Crystal	Symmetry	Case	Functional	Result	observed
Ba-Ir-Zn compound Ba₁₃Ir₂Zn₄	Immm	-	DFT-r2SCAN	net magnetic moment μ 0.15 Bohr magnetons per atom	-
barium cobalt oxide Ba₃Co₃O₈	P2₁/m	-	r2SCAN+U	formation energy from the elements -2.00 eV/atom	-
Li5Yb2Bi2As	I4mm	-	r2SCAN+rVV10	net magnetic moment μ 0.00 Bohr magnetons per atom	-
lithium nickel gallium germanide Li₄Ni₂GaGe₂	P3m1	-	DFT-r2SCAN	mass density 5.25 g/cm3; formation energy with respect to competing phases 42 meV/atom; cohesive energy per atom 3.27 eV/atom; Fermi-level density of states 0.29 per eV per atom	-
cesium potassium manganese oxide Cs₂KMnO₄	P2₁/m	-	DFT-r2SCAN	mass density 4.13 g/cm3; formation energy with respect to competing phases -11 meV/atom; cohesive energy per atom 4.00 eV/atom	-
lithium strontium chloride Li₂SrCl₄	Ama2	-	DFT-PBE	volume per atom 23.8 Å³/atom	-
sodium vanadium selenide NaVSe₂	R-3m	element: Na	r2SCAN+rVV10	computed band gap after complete Na removal 0.00 eV	-
MnGeTe3	R-3	double counting: fixed, kelvin: 600	PBEsol+DMFT at 600 K with a fixed double counting, paramagnetic	gap in the paramagnetic DMFT spectral function 0.0 eV; largest long-time local moment (z component, paramagnetic DMFT) 4.0 μ_B; largest DMFT instantaneous local moment m_inst along the spin quantisation axis 4.07 μ_B	-
barium strontium tungsten oxide BaSr₂WO₆	R3	-	PBE0	formation energy from the elements -2.79 eV/atom	-
cesium calcium antimonide CsCaSb	P4/nmm	-	DFT-PBE	mass density 3.69 g/cm3; formation energy with respect to competing phases -118 meV/atom; cohesive energy per atom 2.61 eV/atom	-
LiNdS2	P4/mmm	-	DFT-r2SCAN	volume per atom 22.5 Å³/atom	-
lanthanum cobalt nickel phosphide LaCoNiP₂	I-4m2	-	DFT-r2SCAN	bulk modulus B 120 GPa	-
PtRh2O4	Pmn21	-	DFT-r2SCAN	mass density 9.54 g/cm3; formation energy with respect to competing phases 180 meV/atom; cohesive energy per atom 4.63 eV/atom; Fermi-level density of states 0.34 per eV per atom	-
NiIr5Si4	P3m1	-	DFT-r2SCAN	mass density 13.63 g/cm3; cohesive energy per atom 6.50 eV/atom; Fermi-level density of states 0.16 per eV per atom	-
manganese chromium oxide Mn₂CrO₆	P4₂/mnm	-	r2SCAN+U	G-modulus 125 GPa; Young modulus 321 GPa	-
Ta2W3N4	P63/mmc	no spin	DFT-r2SCAN	volume per atom 11.0 Å³/atom	-
double perovskite Y₂CoMnO₆	-	-	r2SCAN+U	mass density 5.86 g/cm3	-
potassium sodium tantalum oxide KNaTa₂O₆	R3	-	DFT-r2SCAN	volume per atom 14.0 Å³/atom	-
nickel cobalt selenide NiCoSe₂	P-4m2	-	DFT-r2SCAN	formation energy from the elements -0.24 eV/atom	-
ArAs₂	P-3m1	-	DFT-HSE06	computed minimum direct energy gap 2.76 eV	-
thallium yttrium telluride TlYTe₂	R-3m	-	r2SCAN+rVV10	mass density 6.68 g/cm3; formation energy with respect to competing phases -53 meV/atom; cohesive energy per atom 4.17 eV/atom	density = 6.49 g/cm³ (α-NaFeO2 type, X-ray density)
half-Heusler NbIrGe	-	-	DFT-r2SCAN	volume per atom 17.9 Å³/atom	NbIrGe (Pnma): volume = 15.52 Å³/atom (diffraction)
Fe₃BN₃	P4mm	-	DFT-r2SCAN	formation energy from the elements -0.05 eV/atom	-
rubidium nickel fluoride Rb₃NiF₆	I4/m	-	r2SCAN+U	mass density 4.05 g/cm3; formation energy with respect to competing phases 10 meV/atom	-
C₅H₂NBrCl₄	P1	-	r2SCAN+D4	volume per atom 18.4 Å³/atom	-
manganese tungsten chloride MnWCl₅	C2/m	-	r2SCAN+U+rVV10	formation energy from the elements -1.30 eV/atom	-
KHTeO₄	C2/c	-	DFT-r2SCAN	volume per atom 13.8 Å³/atom	-
Cd3SbI3	Pm	-	DFT-HSE06	computed minimum direct energy gap 1.53 eV	-
manganese chromium selenide Mn₃Cr₃Se₈	R-3m	-	r2SCAN+rVV10	maximum local magnetic moment 4.20 μ_B; magnetic polarization J 0.89 T; Fermi-level spin polarization magnitude 100 %; E(lowest non-FM order) − E(FM) 7 meV per magnetic atom	-
barium nickel oxide BaNiO₂	Ima2	-	r2SCAN+U	mass density 5.66 g/cm3; formation energy with respect to competing phases 180 meV/atom	-
MgVReO7	P21	-	DFT-r2SCAN	bulk modulus B 18 GPa	-
K4BaU3O12	Im-3m	-	DFT-r2SCAN	mass density 5.80 g/cm3; formation energy with respect to competing phases 35 meV/atom; cohesive energy per atom 5.79 eV/atom	-